DFT-r2SCAN run on Ra₃Sc₂UO₉ [P3̄m1] finished: conduction-band density-of-states effective mass = 26 mₑ, effective density of states at the conduction band edge at 300 K = 3.2e+21 cm^-3, gap to the next-higher conduction band = 0.76 eV, mh = 1.7 mₑ, mdh* = 5.5 mₑ, valence band effective density of states Nv at 300 K = 3.2e+20 cm^-3
DFT-r2SCAN run on Ni₅Rh₄Ir [C2/m] finished: Ir local moment = 0.51 Bohr magnetons
DFT-r2SCAN run on trirutile-type magnesium tantalate finished: ∂Eg/∂p = 16.5 meV/GPa, calculated band-gap deformation potential dE_g/d ln V = -3.21 eV, calculated direct band gap deformation potential ∂Eg,dir/∂ln V = -3.97 eV, bulk modulus = 195 GPa [expt.: bulk modulus 205.8 GPa (powder, high-pressure synchrotron X-ray diffraction)]
r2SCAN+rVV10 shifted to the HSE06 gap run on K₃Bi₂PuS₆ [C2/m] finished: optical absorption edge at 1 μm⁻¹ (direct transitions only) = 3.63 eV, calculated energy difference ΔE (absorption onset minus band gap) = 0.91 eV, optical absorption edge at 10 μm⁻¹ (direct transitions only) = 4.39 eV, direct absorption coefficient at 589 nm = 0.00 per μm, ideal solar conversion efficiency of a 0.5 micron thick PV cell without phonon-assisted absorption = 1.0 %